Computed values

With r2SCAN+rVV10, we obtain for monoclinic Bi2RuO5 (P2_1/c) (remark: the magnetic order is undecided) a site magnetic moment (max.) of 1.06 Bohr magnetons, a saturation magnetization of 0.23 T, an unsigned degree of spin polarisation at EF of 100 % and an energy of the lowest non-ferromagnetic order relative to the ferromagnetic state of 1 meV per magnetic atom.

With r2SCANh, we obtain for monoclinic CrWO4 (C2/m) an E_form of -2.36 eV atom⁻¹.

Calculations on SiSe (R3m) with optB86b-vdW yield an E_form of 0.02 eV atom⁻¹.

With r²SCAN, we obtain for monoclinic Zn2Al2O5 (C2/m) a magnetic moment of 0.00 μB/atom.

With HSE06, we obtain for monoclinic Cs4WS5 (P2_1/m) a calculated electronic band gap of 1.26 eV.

With r2SCAN+rVV10, we obtain for rhombohedral GaNbMoO7 (R3) a theoretical density of 3.40 g/cm³, a ΔE vs. competing phases of 85 meV/atom and an atomisation energy per atom of 5.90 eV atom⁻¹.

With r²SCAN, we obtain for cubic Pa3C4 (I-43d) a magnetic moment of 0.00 μB/atom.

Calculations on monoclinic Ti2SiN4 (P2_1/c) with r2SCAN+rVV10 yield a theoretical density of 3.91 g/cm³, a ΔE vs. competing phases of 70 meV/atom, an atomisation energy per atom of 6.40 eV atom⁻¹ and a DOS at EF of 0.22 per eV per atom.

Calculations on a (210) slab of L21 Co2FeSi with r²SCAN yield a workfunction of 4.45 eV.

With r2SCANh, we obtain for monoclinic Dy3SbO3 (C2/m) a V/N of 18.3 Å^3/atom.

With r2SCAN+rVV10, we obtain for tetragonal ScZr2NbFe8 (P-4m2) a V/N of 14.3 Å^3/atom.

Calculations on tetragonal Ca3Sc (P4/nmm) with r²SCAN yield a theoretical density of 1.80 g/cm³, a ΔE vs. competing phases of 44 meV/atom, an atomisation energy per atom of 2.53 eV atom⁻¹ and a DOS at EF of 1.33 per eV per atom.

Calculations on orthorhombic La4Mn8GeSi3C4 (Pmm2) with r²SCAN yield a magnetic moment of 0.00 μB/atom.

Calculations on BiPa2S6 (P-3) with r2SCAN+rVV10 yield an E_form of -1.50 eV atom⁻¹.

With r²SCAN, we obtain for a (01-18) slab of rhombohedral MnAlO2 (R-3m) a surface energy of 1.55 J/m2.

Calculations on orthorhombic ScGaTe2Se (Pnma) with r2SCAN+rVV10 yield a magnetic moment of 0.00 μB/atom.

Calculations on triclinic TeSO (P-1) (no spin) with r2SCAN+rVV10 yield a calculated electronic band gap of 1.12 eV.

With r²SCAN, we obtain for the (0001) surface of BaSb2O6 (P-31m) (remark: may be polar) a surface energy of 2.11 J/m2.

Calculations on orthorhombic YMn4Fe8 (Fmm2) with r²SCAN yield a magnetic moment of 1.48 μB/atom.

Calculations on cubic Fr2AgInF6 (Fm-3m) with r2SCANh yield a calculated smallest direct gap of 3.77 eV, a theoretical density of 6.84 g/cm³ and a ΔE vs. competing phases of -36 meV/atom.

Calculations on tetragonal tin (Sn) (I4/mmm) (no spin) with r2SCAN+rVV10 yield a V/N of 30.3 Å^3/atom. When Sn (I41/amd) is measured, the volume is 27.06 Å³/atom (298 K, diffraction).

With r²SCAN, we obtain for orthorhombic PtIr2O6 (Pnnm) an E_form of -0.82 eV atom⁻¹.

With r²SCAN, we obtain for tetragonal ZrTi2C (I4/mmm) an E_form of -0.45 eV atom⁻¹.

With r²SCAN, we obtain for a (100) slab of monoclinic Mn2IrPtAlSi (P2_1/m) a workfunction of 3.95 eV.